First-principles data

| Compound | Symmetry | Theory | Remark | Result | lab value |
|---|---|---|---|---|---|
| ZnNi7 | Fm-3m | r2SCAN | - | maximum atomic magnetic moment μ_max 0.81 μB; saturation magnetization 0.58 T; Fermi-level spin polarization magnitude 65 %; ferromagnetic stabilization energy relative to the lowest competing magnetic order 46 meV per magnetic atom | - |
| WMn3O6 | R3 | r2SCAN+U | - | maximum atomic magnetic moment μ_max 4.19 μB; saturation magnetization 0.51 T; ferromagnetic stabilization energy relative to the lowest competing magnetic order -33 meV per magnetic atom | ordered moment 4.4 μB (Ni3TeO6-type, for Mn, 5 K, neutron powder diffraction) |
| V2Sc2O7 | Fd-3m | r2SCAN+U | - | maximum atomic magnetic moment μ_max 0.82 μB; saturation magnetization 0.20 T; ferromagnetic stabilization energy relative to the lowest competing magnetic order 5.1 meV per magnetic atom | - |
| Ta7S12 | P-31m | r2SCAN+rVV10 | the magnetic order is undecided | maximum atomic magnetic moment μ_max 0.46 μB; saturation magnetization 0.00 T; Fermi-level spin polarization magnitude 0.00 %; ferromagnetic stabilization energy relative to the lowest competing magnetic order 0.0 meV per magnetic atom | - |
| VSc8Si7O28 | Cm | r2SCAN0 | the magnetic order is undecided | maximum atomic magnetic moment μ_max 0.74 μB; saturation magnetization 0.02 T | - |
| Ti6PtAu | Pm-3 | r2SCAN | - | maximum atomic magnetic moment μ_max 0.28 μB; saturation magnetization 0.00 T; Fermi-level spin polarization magnitude 0.00 %; ferromagnetic stabilization energy relative to the lowest competing magnetic order -7 meV per magnetic atom | - |
| NiTc2U | I4/mmm | r2SCAN | the magnetic order is undecided | maximum atomic magnetic moment μ_max 0.75 μB; saturation magnetization 0.00 T; Fermi-level spin polarization magnitude 0.00 % | - |
| InCu2O4 | C2/m | r2SCAN | - | maximum atomic magnetic moment μ_max 0.33 μB; saturation magnetization 0.00 T; Fermi-level spin polarization magnitude 0.00 %; ferromagnetic stabilization energy relative to the lowest competing magnetic order -12 meV per magnetic atom | - |
| CsFeMo2O8 | P-3m1 | r2SCAN+U | the magnetic order is undecided | maximum atomic magnetic moment μ_max 4.05 μB; saturation magnetization 0.00 T; ferromagnetic stabilization energy relative to the lowest competing magnetic order 0.0 meV per magnetic atom | - |
| AgBrF5 | P-1 | r2SCAN+D4 | - | maximum atomic magnetic moment μ_max 0.41 μB; saturation magnetization 0.00 T; ferromagnetic stabilization energy relative to the lowest competing magnetic order -45 meV per magnetic atom | - |
| USr4N4 | C2/m | r2SCAN+rVV10 | - | maximum atomic magnetic moment μ_max 0.89 μB; saturation magnetization 0.04 T; Fermi-level spin polarization magnitude 70 %; ferromagnetic stabilization energy relative to the lowest competing magnetic order 51 meV per magnetic atom | - |
| alpha-MnMoO4-type VCrO4 | - | r2SCAN+U | - | maximum atomic magnetic moment μ_max 2.34 μB; saturation magnetization 0.00 T; ferromagnetic stabilization energy relative to the lowest competing magnetic order -3 meV per magnetic atom | VCrO4 (VCrO4 type, Cmcm): ordered moment 2.1 μB (for Cr, neutron diffraction) |
| Ga31NiSb24As8 | Cm | r2SCAN+rVV10 | the magnetic order is undecided | maximum atomic magnetic moment μ_max 0.87 μB; saturation magnetization 0.01 T; Fermi-level spin polarization magnitude 38 %; ferromagnetic stabilization energy relative to the lowest competing magnetic order 0.0 meV per magnetic atom | - |
| Pt2Co5 | C2/m | r2SCAN | - | maximum atomic magnetic moment μ_max 2.07 μB; saturation magnetization 1.40 T; Fermi-level spin polarization magnitude 66 %; ferromagnetic stabilization energy relative to the lowest competing magnetic order 88 meV per magnetic atom | - |
| ZrCoIn | Pmma | r2SCAN+rVV10 | - | maximum atomic magnetic moment μ_max 1.20 μB; saturation magnetization 0.00 T; Fermi-level spin polarization magnitude 0.00 %; ferromagnetic stabilization energy relative to the lowest competing magnetic order -42 meV per magnetic atom | - |
| Mo31SnS64 | P-6m2 | r2SCAN+rVV10 | - | maximum atomic magnetic moment μ_max 0.29 μB; saturation magnetization 0.00 T; ferromagnetic stabilization energy relative to the lowest competing magnetic order -19 meV per magnetic atom | - |